Calculated properties

Formula & Space group & System & measured & Theory & Remark & Result \\
\hline
wurtzite GaP & #186 & - & GaP (P63mc): band gap = 2.19 eV (nanostructure, film, 10 K, photoluminescence excitation) & PBE0@PBE & - & calculated largest Eg near the Fermi energy 2.809 eV; calculated HOMO-LUMO gap 2.809 eV \\
AgAl2Cu & - & slab cut parallel to the (110) plane, about 8 Å thick & - & PBE & - & N(E) within ~0.2 eV of EF 0.356 states/eV per atom \\
TiSi & Cmmm & (010) surface, 12.6 Å film & - & PBE & - & surface energy per unit area 1.1 J m-2 \\
In5P3Sb2 & I-4m2 & (100) surface, 4.3 Å film & - & r2SCAN & doubtful: it includes the strain energy of another functional's geometry & surface energy per unit area 0.5 J m-2 \\
monoclinic PdSb2 & #15 & (001) slab, 15.0 Å film & - & MACE-MPA-0 (machine-learned potential) & - & surface energy per unit area 0.6 J m-2 \\
monoclinic Se4SnZr & #10 & two-dimensional (2D) nanosheet, 1 layer & - & LDA & - & N(E) within ~0.2 eV of EF 0.204 states/eV per atom \\
cubic Fe4LaP12 & #204 & - & - & PBEsol & doubtful & N(E) within ~0.4 eV of EF 0.298 states/eV per atom \\
orthorhombic CuGaS2 & #31 & (100) slab, 3.8 Å film & - & r²SCAN+D3(BJ)-ATM & - & EA 3.9 eV \\
orthorhombic Bi2MgTiZr2 & #71 & (100) slab, 8.3 Å film & - & LDA & doubtful: it includes the strain energy of another functional's geometry & surface energy per unit area 1.3 J m-2 \\
orthorhombic Al6TaTi & #65 & - & - & r2SCAN & - & N(E) within ~0.4 eV of EF 0.294 states/eV per atom \\
orthorhombic GeSe2Sn & #26 & - & - & LDA & - & calculated electronic band gap 0.4 eV \\
orthorhombic O3Y2 & #56 & - & O3Y2 (Ia-3): volume = 14.87 Å³/atom (diffraction) & PBEsol & - & mean atomic volume 14 Å^3/atom \\
sinoite (N2OSi2) & - & Ga_Si, 1 in 12 & - & WC & - & calculated largest Eg near the Fermi energy 4.890 eV; calculated HOMO-LUMO gap 0.000 eV \\
monoclinic BaGe4Rh4Sr & #12 & (010) slab, 8.4 Å film & - & PBEsol & - & surface energy per unit area 1.3 J m-2 \\
tetragonal AlB3P4 & #115 & neutral P_B (site 2 of 2), 32-atom cell & - & PBEsol+D3(BJ) & - & calculated HOMO-LUMO gap 0.000 eV \\
wurtzite AlN & P63mc & (10-10) surface, 8.0 Å film & AlN (P63mc): electron affinity = 1.9 eV & LDA & - & EA 3.3 eV \\